Calculated properties

TiSi₃C₄ (P3m1), +2.4% strain along [0001], no Poisson relaxation
functional: r²SCAN
strain energy: 8.929 meV per atom
σ (uniaxial, tension positive): 10.77 GPa

Ba2SeH2 (P-3m1)
functional: BEEF-vdW
electron effective mass: 0.69 mₑ

AlCaSiN₃ (P2₁)
functional: r²SCAN
atomic volume: 11.7 Å³ per atom

ZnLiBa₄ (P4/mmm)
functional: PET-OMat-S (machine-learned potential)
enthalpy of formation: -0.04 eV per atom

WS₂ (R3̄m)
functional: HSE06
calculated E_g: 0.00 eV
observed: WS2 (phase not stated): band gap = 1.4 eV (n-type, approximate value)

NiRh₂MgC (P4/mmm), under biaxial strain of -2.4% in the (110) plane, other dimensions fixed
functional: LDA
calculated E_g: 0.00 eV

TaCdN₂ (P4/mmm)
functional: PBEsol
lowest optical phonon frequency at Γ (imaginary shown as negative): -366.9 cm-1

Pb₂CdS₃ (Immm), lattice parameters set to MgPb₂S₃ values
functional: MACE-MPA-0 (machine-learned potential)
lowest optical phonon frequency at Γ (imaginary shown as negative): 23.16 cm-1

Al₂Ga₂N₃P (Cmm2), under biaxial strain of +1.5% in the (001) plane, other dimensions fixed
functional: PBEsol
lowest optical phonon frequency at Γ (imaginary shown as negative): 146.2 cm-1

TiIrZn2 (F-43m)
functional: r²SCAN
density: 10.79 g/cm³
⟨d_NN⟩: 2.646 Å
unit-cell parameter a: 6.111 Å
⟨d_NN⟩ (Ir site, 8-fold coordination): 2.646 Å

PbSnTl₂Se₃ (Cm), lattice parameters set to Tl₂SnPbS₃ values
functional: optB88-vdW
density of states within about 0.2 eV of the Fermi energy: 0.033 states/eV per atom

Cs₂TeI₃Cl₃ (Fmm2)
functional: PET-MAD-S 1.6 (machine-learned potential)
enthalpy of formation: -1.31 eV per atom

CdKSb (P6₃/mmc)
functional: PBEsol
remark: doubtful: the gap is so narrow that the bands may be crossed or inverted
calculated min. direct gap: 0.136 eV

Li2TiTeO6 (Fm-3m)
functional: LDA
calculated E_g: 2.00 eV
observed: Li2TiTeO6 (Pnn2): band gap = 3.67 eV

WCd₂MgN₄ (I4̄2m)
functional: PBEsol
Voigt–Reuss–Hill shear modulus: 44.96 GPa
E_Hill: 120.8 GPa
c11: 169.2 GPa
c12: 104.1 GPa
c13: 108.8 GPa

V₆GeSn₅ (P3m1)
functional: r²SCAN
remark: doubtful
density of states within about 0.4 eV of the Fermi energy: 0.650 states/eV per atom
spin polarization ratio near the Fermi energy: -2.08 %
maximum site-projected spin moment: 2.491 μB

Zn₃Mg₃S₂Se₂Te₂ (C2)
functional: PBEsol
bulk modulus B: 53 GPa

Ga3AlAsSb3 (P3m1), -3% uniaxial strain along [11-20], other dimensions held
functional: PBEsol
density of states within about 0.2 eV of the Fermi energy: 0.031 states/eV per atom
strain energy: 7.935 meV per atom
σ (uniaxial, tension positive): -3.220 GPa

Fe₂ErSi₂ (I4/mmm), +2% biaxial strain parallel to (001)
functional: WC
spin polarization ratio near the Fermi energy: -82.74 %
maximum site-projected spin moment: 2.563 μB

HgZr₂N (Cmcm)
functional: PBEsol
remark: without LO-TO splitting
highest-frequency Γ mode without LO–TO splitting: 545 cm-1

PdNb₅ (Cmmm), -2% biaxial strain parallel to (010)
functional: PBEsol
density of states within about 0.2 eV of the Fermi energy: 0.871 states/eV per atom
strain energy: 11.94 meV per atom
mean in-plane stress σ_∥ (positive = tensile): -5.528 GPa

V8Rh (I4/mmm)
functional: r²SCAN
atomic volume: 13.2 Å³ per atom

BiScBa₂O₆ (R3̄)
functional: HSE06
remark: doubtful
enthalpy of formation: -2.48 eV per atom

PtHf₂Se₄Te₂ (Cm)
functional: B1WC
calculated E_g: 0.84 eV

Mg4AlNbO8 (F-43m)
functional: PBEsol
remark: without LO-TO splitting
highest-frequency Γ mode without LO–TO splitting: 833 cm-1

AuCuBa₂O₄ (C2/m)
functional: HSE06
atomic volume: 17.3 Å³ per atom

Ti5WGa2 (I4/mmm)
functional: PBEsol
remark: without LO-TO splitting
highest-frequency Γ mode without LO–TO splitting: 267 cm-1

HgCN₂ (P2₁/c), -1.5% biaxial strain parallel to (010)
functional: r2SCAN+rVV10
remark: without LO-TO splitting
highest-frequency Γ mode without LO–TO splitting: 2099 cm-1

ordered Sn₀.₂₅Ge₀.₇₅ (R3m), +1.5% biaxial strain parallel to (0001)
functional: PBEsol
density of states within about 0.2 eV of the Fermi energy: 0.077 states/eV per atom
strain energy: 4.409 meV per atom
mean in-plane stress σ_∥ (positive = tensile): 1.865 GPa

In2Al3P4Sb (R3m), +2% biaxial strain in the (11-20) plane
functional: r²SCAN
remark: without LO-TO splitting
highest-frequency Γ mode without LO–TO splitting: 430 cm-1

MgAg2SiS4 (I-42m)
functional: PBEsol
electron effective mass: 0.22 mₑ

ordered W₀.₇₅Mo₀.₂₅ (P4/mmm)
functional: vdW-DF
density of states within about 0.2 eV of the Fermi energy: 0.529 states/eV per atom
mean carrier speed at the Fermi energy: 5.967 10⁵ m/s